First-principles data

Q: What does revPBE+D3(BJ) give for Sb2AsPF (C2/m)?
A: The calculated band gap is 0.00 eV.

Task: estimate the HSE03 result for Pb2SnS2Te (P3m1).
Answer: calculated band gap 0.54 eV

Q: What does PBEsol+D3(BJ) give for CsTlF3 (Fm-3m)?
A: The calculated band gap is 1.59 eV.

Task: estimate the r²SCAN result for the (11-20) face of ferroelectric lithium niobate (5.2-Å-thick slab).
Answer: calculated band gap 3.75 eV
Measurements on bulk LiNbO3 (ferroelectric, R3c) find an optical gap of 3.78 eV (direct, optical absorption).

Q: What does HSE06+D3(BJ) give for the (111) face of antifluorite magnesium germanide (Fm-3m) (7.3-Å-thick slab)?
A: The calculated band gap is 1.16 eV.
In the lab, bulk Mg2Ge (CaF2 type, Fm-3m) shows a band gap of 0.57 eV (indirect, optical).

Q: What does GGA-PBE give for the (0001) face of hcp silver (9.6-Å-thick slab)?
A: The calculated band gap is 0.00 eV.
Experimentally, bulk Ag (Fm-3m) has a band gap of 0 eV (a metal, no gap).

Q: What does HSEsol give for SnTi2GeO8 (P-1)?
A: The calculated band gap is 3.22 eV.

Q: What does r²SCAN give for a free-standing 2D crystal of Sn2TaS5Se?
A: The calculated band gap is 0.00 eV.

Task: estimate the HSE result for magnesium germanium nitride (P3m1).
Answer: calculated band gap 1.26 eV
In the lab, MgGeN2 (Pna21) shows a band gap of 4.28 eV (film, optical transmittance).

Q: What does LDA (VWN) give for bismuth telluride (R-3m)?
A: The calculated band gap is 0.19 eV.
Experiment gives it a band gap of 0.13 eV (298 K).

Task: estimate the HSE06@PBE result for the (010) face of Al2GaPAs2 (Imm2) (18.0-Å-thick slab).
Answer: calculated band gap 1.69 eV

Q: What does GGA-PBE give for WSeTe (P63mc)?
A: The calculated band gap is 0.81 eV.

Task: estimate the GGA-PBE result for the (100) face of ordered Zr0.5Ti0.5O2 (Pmn2_1) (3.9-Å-thick slab).
Answer: calculated band gap 4.21 eV
Measurements on bulk Zr0.5Ti0.5O2 (alloy, Pbcn) find a band gap of 3.65 eV (diffuse reflectance at room temperature).

Q: What does vdW-DF2 give for GaLaTe3 (P3m1) (remark: doubtful: the gap is so narrow that the bands may be crossed or inverted)?
A: The calculated band gap is 0.12 eV.

Q: What does PBEsol+D3 give for ordered BaSe0.5S0.5 (P4/mmm)?
A: The calculated band gap is 1.81 eV.

Q: What does TPSS give for a free-standing 2D crystal of brucite (H2MgO2) (1L nanosheet)?
A: The calculated band gap is 3.53 eV.